DFT results

We ran DFT-r2SCAN on Cs3V2CrF12 in Amm2 and found that its magnetic moment is 0.39 μB/atom.
We ran DFT-PBE on a (001) film of Cd (about 11 Å thick, with Mn for the outermost Cd) and found that its magnetic moment is 1.70 μB/atom.
When NiIr3 in Pm-3m is calculated with DFT-PBE, the magnetic moment is 0.30 μB/atom.
When CdCr2S4 (Fd-3m) is measured, the saturation moment per atom is 0.8286 μB (single crystal, 4.5 K, SQUID magnetometry at 1 T). We ran BLYP on spinel cadmium thiochromite and found that its magnetic moment is 0.86 μB/atom.
When ZnCuF4 in I4/mcm is calculated with DFT-PBE, the magnetic moment is 0.17 μB/atom.
When the (11-20) surface plane of AgCrTe2 in R3m (6.2 Å thin film) is calculated with DFT-PBE, the magnetic moment is 0.75 μB/atom.
We ran DFT-PBEsol on MnCoSb4 in P2/m and found that its magnetic moment is 0.31 μB/atom.
When a (100) surface slab of Pt2Ni3 (roughly 8 Å in thickness, a {211} face of the cubic parent, outermost platinum substituted with gold) is calculated with DFT-PBEsol, the magnetic moment is 0.51 μB/atom.
When the (111) surface of L12 MnNi3 in Pm-3m (4.0 Å film) is calculated with DFT (LDA), the magnetic moment is 1.34 μB/atom.
When the (100) surface plane of RhCo in Pmmn (6.5 Å thin film) is calculated with optB88-vdW, the magnetic moment is 1.10 μB/atom.
When the (001) surface plane of Fe2CoNi in Cmcm (4.1 Å thin film) is calculated with DFT (LDA), the magnetic moment is 1.99 μB/atom.
We ran DFT-PBEsol on the (111) surface plane of cobalt metal in Fm-3m (22.1 Å thin film) and found that its magnetic moment is 1.63 μB/atom.